Simulation summary

| crystal | symmetry | system | theory | remark | result | experiment |
|---|---|---|---|---|---|---|
| monoclinic KPO2H2 | C2/c | neutral H vacancy (VH), 24-atom supercell | DFT-PBEsol | doubtful: the result may have an error that comes from the set-up or the analysis | largest atomic spin magnetic moment 0.128 μB | - |
| rhombohedral CrWN2 | R3m | (11-20) surface, t_film = 8.5 Å | DFT-r2SCAN | not the ground state; doubtful | largest atomic spin magnetic moment 3.239 μB | - |
| La2NiTiO6 | R-3 | - | DFT-r2SCAN | not the ground state | largest atomic spin magnetic moment 1.661 μB | La2NiTiO6 (P21/c): ordered moment 2.05 μB (for Ni, 1.5 K, neutron powder diffraction) |
| monoclinic MgGeNb2O8 | Cm | Sn substituting for Nb (SnNb) (site 2 of 2), 1-in-8 replacement | DFT-PBEsol | doubtful: two programs disagree under PBEsol | largest atomic spin magnetic moment 0.624 μB | - |
| alpha-NiMoO4 | - | - | MVS | - | largest atomic spin magnetic moment 1.659 μB | ordered moment 1.45 μB (for Ni, 1.5 K, neutron powder diffraction) |
| monoclinic MnNiS4 | C2/m | ultrathin sheet, 1L | DFT-HSE06 | - | largest atomic spin magnetic moment 3.299 μB | - |
| Ti3CoS6 | R-3 | neutral Ti vacancy (site 1 of 2), 30-atom cell | DFT-HSE06 | - | largest atomic spin magnetic moment 2.084 μB | - |
| beta-Sr2SiO4 | P21/c | Hf substituting for Sr (8-fold site), 1 in 8 | SCAN+rVV10 | doubtful: differences from other cells or methods may come from unequal k-meshes, smearings or other settings | largest atomic spin magnetic moment 1.048 μB | - |
| monoclinic CaMoSiO5 | C2/c | - | DFT-PBEsol | doubtful: the moment doesn't fit the electron count, so bands are partly filled on this k-mesh | largest atomic spin magnetic moment 0.934 μB | - |
| orthorhombic Mg2MnSe3 | Imm2 | (100) surface, t_film = 4.2 Å | optPBE-vdW | not the ground state | largest atomic spin magnetic moment 4.265 μB | - |
| orthorhombic FePO4 | C222_1 | - | PBEsol+SOC | not the ground state | largest atomic spin magnetic moment 3.959 μB; maximum on-site orbital magnetic moment (absolute value) 0.015 μB | FePO4 (Pnma): ordered moment 4.15 μB (for Fe, at 2 K, by neutron diffraction, on a powder) |
| orthorhombic NaFeF3 | Pnma | (100) surface, t_film = 8.5 Å | DFT-r2SCAN | - | largest atomic spin magnetic moment 3.543 μB | - |
| orthorhombic Co3Pt5 | Cmmm | - | DFT-r2SCAN | - | largest atomic spin magnetic moment 2.236 μB | - |
| orthorhombic Ba2CuF6 | Cmce | - | DFT-PBEsol | - | largest atomic spin magnetic moment 0.705 μB | - |
| monoclinic Sc2V2O7 | C2/m | - | r²SCAN+D3(BJ) | - | largest atomic spin magnetic moment 0.831 μB | - |
| rhombohedral Fe3S8 | R-3 | - | N12-SX | - | largest atomic spin magnetic moment 0.465 μB | - |
| monoclinic CaFeOSe | P2_1 | - | EV93 | - | largest atomic spin magnetic moment 3.301 μB | CaFeOSe (Cmc21): ordered moment 3.52 μB (for Fe, 5 K, powder neutron diffraction) |
| Cs2PuO2Cl4 | C2/m | (001) surface, 11.8 Å film | LDA+U | - | largest atomic spin magnetic moment 1.714 μB | - |
| rhombohedral KVS2O8 | R-3 | - | DFT-PBEsol | - | largest atomic spin magnetic moment 1.619 μB | - |
| cubic Cs2CdNiF6 | Fm-3m | - | DFT-r2SCAN | not the ground state | largest atomic spin magnetic moment 1.775 μB | - |
| cubic NpO2 | Fm-3m | - | DFT-r2SCAN | - | largest atomic spin magnetic moment 3.032 μB | - |
| tetragonal PaCl4 | I4_1/amd | (001) surface, t_film = 5.6 Å | PBEsol+SOC | doubtful | largest atomic spin magnetic moment 0.677 μB; maximum on-site orbital magnetic moment (absolute value) 0.919 μB | - |
| rhombohedral CoAlF6 | R-3 | (10-10) surface, t_film = 7.2 Å | r²SCAN+rVV10 | - | largest atomic spin magnetic moment 3.214 μB | - |
| CsCeS2 | R-3m | - | DFT-PBEsol | - | largest atomic spin magnetic moment 0.899 μB | - |
| beta-cristobalite SiO2 | I-42d | Re substituting for Si (ReSi), 1-in-16 replacement | DFT-PBEsol | doubtful: two programs disagree under PBEsol | largest atomic spin magnetic moment 0.506 μB | - |
| monoclinic Cs3RbRhO4 | Cm | - | M06-SX | - | largest atomic spin magnetic moment 1.770 μB; optical transition energy (median) 8.914 eV | - |
| triclinic Li2AgMnCl6 | P1 | - | BEEF-vdW | - | largest atomic spin magnetic moment 3.803 μB | - |
| Ba2V3O9 | P21 | - | r²SCAN-L | - | largest atomic spin magnetic moment 0.939 μB | - |
| Li2US3 | C2/m | - | mBEEF | - | largest atomic spin magnetic moment 2.070 μB | - |
| tetragonal Yb2MnSe4 | I4_1/amd | - | DFT-PBEsol | - | largest atomic spin magnetic moment 3.732 μB | - |
| Sr4N2BrI | R-3m | C substituting for N, 1 in 8 | DFT-HSE06 | doubtful: differences from other cells or methods may come from unequal k-meshes, smearings or other settings | largest atomic spin magnetic moment 0.316 μB | - |
| Tl2ReCl2Br4 | C2/m | (110) surface, 5.7 Å film | PBEsol+SOC | not the ground state | largest atomic spin magnetic moment 2.156 μB; maximum on-site orbital magnetic moment (absolute value) 0.042 μB | - |